Calculated properties

- B4C [Cm, #8]: vdW-DF2 formation enthalpy -0.13 eV per atom; vs experiment: B4C (R-3m): formation enthalpy = -71.1 kJ/mol (298.15 K)
- ScSI [Pmmn, #59]: BEEF-vdW formation enthalpy -1.68 eV per atom
- antifluorite Mg2Ge [Fm-3m, #225]: BLYP formation enthalpy -0.36 eV per atom; vs experiment: formation enthalpy = -115 kJ/mol, or -0.398 eV/atom
- LaCuOTe [P4/nmm, #129]: rev-vdW-DF2 formation enthalpy -1.97 eV per atom
- BaCuTeF [P4/nmm, #129]: HSEsol formation enthalpy -2.15 eV per atom
- dimorphite (As4S3): DFT (PBE) formation enthalpy -0.12 eV per atom
- Y-Ag compound YAg2 [I4/mmm, #139]: PBE+D3 formation enthalpy -0.34 eV per atom; vs experiment: formation enthalpy = -79.8 kJ/mol (high-temperature direct synthesis calorimetry)
- Li2WO4 [R-3]: HSE06+D3 formation enthalpy -2.25 eV per atom; vs experiment: formation enthalpy = -1603.7 kJ/mol (hexagonal, 298 K)
- AgBiP2Se6 [R-3]: SCAN formation enthalpy -0.19 eV per atom
- siderite (FeCO3) [R-3c]: rVV10 formation enthalpy -1.30 eV per atom; vs experiment: formation enthalpy = -1.54 eV/atom (298 K)
- iron bromide (FeBr2) [P-3m1, #164]: r2SCAN+U+rVV10 formation enthalpy -0.84 eV per atom; vs experiment: formation enthalpy = -60.02 kcal/mol (298 K)
- beta-PbO2: r2SCAN+D3 formation enthalpy -1.00 eV per atom; vs experiment: formation enthalpy = -66.12 kcal/mol (β, 298 K)